Simulation summary

Calculations on yttrium aluminum garnet (Y$_3$Al$_5$O$_{12}$) with hybrid DFT (HSE06) yield a computed direct gap E$_g$^dir of 6.29 eV. In the lab, it shows an optical gap of 6.2 eV (garnet, approximate, ultraviolet absorption). With B3LYP, we obtain for half-Heusler YPtSb a computed direct gap E$_g$^dir of 0.69 eV. As measured, it has a band gap of 0.16 eV (high-temperature resistivity). With PBE0, we obtain for LaSbS$_2$Br$_2$ [No. 14] a computed direct gap E$_g$^dir of 3.90 eV. With G0W0@r²SCAN, we obtain for marcasite-type RuAs$_2$ [No. 58] (at the r2SCAN geometry) a computed direct gap E$_g$^dir of 1.15 eV. Calculations on calciotantite (CaTa$_4$O$_{11}$) (at the r2SCAN geometry) with DD-RSH-CAM with spin-orbit coupling yield a computed direct gap E$_g$^dir of 6.26 eV. In the lab, CaTa4O11 (P6322) shows a band gap of 4.5 eV (optical transmission). With evGW0, we obtain for BiO(IO$_3$) [No. 29] (at the r2SCAN+rVV10 geometry) a computed direct gap E$_g$^dir of 4.25 eV. With HSE06+D3, we obtain for Cd$_4$As$_2$Br$_3$ [No. 205] a computed direct gap E$_g$^dir of 1.90 eV. Calculations on NaGe$_3$P$_3$ [No. 26] (at the r2SCAN geometry) with G0W0@r²SCAN yield a computed direct gap E$_g$^dir of 2.28 eV. Calculations on chalcopyrite ZnSnAs$_2$ with hybrid DFT (HSE06) yield a computed direct gap E$_g$^dir of 0.67 eV. Experimentally, ZnSnAs2 (I-42d) has a band gap of 0.75 eV. With hybrid DFT (HSE06), we obtain for ICl [No. 14] (remark: it relaxed far from the starting structure) a computed direct gap E$_g$^dir of 3.17 eV. With PBE0, we obtain for cubic spinel Ge$_3$N$_4$ (at the r2SCAN geometry) a computed direct gap E$_g$^dir of 4.22 eV. With DD-RSH-CAM with spin-orbit coupling, we obtain for K$_2$AgIn$_3$Se$_6$ [No. 15] (at the r2SCAN+rVV10 geometry) a computed direct gap E$_g$^dir of 2.69 eV. With DFT-PBE, we obtain for ZnCr$_2$O$_4$ [No. 227] a computed direct gap E$_g$^dir of 1.64 eV. Calculations on antifluorite Na$_2$Se with r²SCAN+rVV10 yield a computed direct gap E$_g$^dir of 2.63 eV. With HSEsol, we obtain for tetragonal BaTiO3 [P4mm] a computed direct gap E$_g$^dir of 3.72 eV. Experimentally, it has a smallest direct gap of 3.13 eV (tetragonal, single crystal, 298 K, from k^2 extrapolation, optical absorption edge). With r²SCAN+D4, we obtain for double perovskite Ba$_2$YbTaO$_6$ a computed direct gap E$_g$^dir of 1.06 eV. With HISS, we obtain for Ba$_3$GeS$_5$ [No. 62] (at the r2SCAN+rVV10 geometry) a computed direct gap E$_g$^dir of 3.72 eV. Experimentally, Ba3GeS5 (Pnma) has a band gap of 3.0 eV (orthorhombic, single crystal). Calculations on wurtzite CdS with PBE0 yield a computed direct gap E$_g$^dir of 2.83 eV. In experiments on it, the band gap is 2.5 eV (wurtzite, bulk). With r²SCAN0, we obtain for Mg4Nb2O9 [P-3c1] a computed direct gap E$_g$^dir of 6.50 eV. Calculations on CrF$_2$ [No. 14] with DFT-PBE yield a computed direct gap E$_g$^dir of 1.56 eV. With PBE0, we obtain for BaSm2ZnO5 [Pnma] (remark: 4f levels left out) a computed direct gap E$_g$^dir of 5.31 eV. With G0W0@HSE06, we obtain for zinc-blende BSb (at the r2SCAN geometry) a computed direct gap E$_g$^dir of 3.52 eV. With HSEsol, we obtain for karrooite (MgTi$_2$O$_5$) a computed direct gap E$_g$^dir of 4.58 eV. When it is measured, the band gap is 3.4 eV (pseudobrookite). With r²SCAN0, we obtain for HgIn$_2$S$_4$ [No. 227] a computed direct gap E$_g$^dir of 2.75 eV. When HgIn2S4 (Fd-3m) is measured, the smallest direct gap is 1.75 eV (optical reflection). With HSE06+D3, we obtain for Fe2BP3O12 [P63/m] a computed direct gap E$_g$^dir of 4.22 eV. Calculations on yttrium gallium garnet (Y$_3$Ga$_5$O$_{12}$) (at the r2SCAN geometry) with PBE0 yield a computed direct gap E$_g$^dir of 6.07 eV. Measurements on it find an optical gap of 5.93 eV (8 K, host exciton peak). With DFT (r2SCAN), we obtain for CrS [C2/c] a computed direct gap E$_g$^dir of 0.26 eV. With B3LYP, we obtain for paraelectric SbSI (remark: it relaxed far from the starting structure) a computed direct gap E$_g$^dir of 2.99 eV. In the lab, it shows a smallest direct gap of 1.88 eV (paraelectric, along c, 298 K, E parallel to c, absorption edge). Calculations on NbF$_5$ [No. 12] with r²SCANh yield a computed direct gap E$_g$^dir of 6.68 eV. Calculations on TiS$_3$ [No. 11] (at the r2SCAN+rVV10 geometry) with G0W0@r²SCAN yield a computed direct gap E$_g$^dir of 1.14 eV. Measurements on it find a band gap of 1.3 eV. With HISS, we obtain for InI [No. 63] (at the r2SCAN+rVV10 geometry) a computed direct gap E$_g$^dir of 1.75 eV. Calculations on B2 TlBr (at the r2SCAN+rVV10 geometry) with HSE06 with spin-orbit coupling yield a computed direct gap E$_g$^dir of 2.25 eV. Experimentally, it has a smallest direct gap of 3.02 eV (CsCl structure, 4.2 K, X6+ to X6-).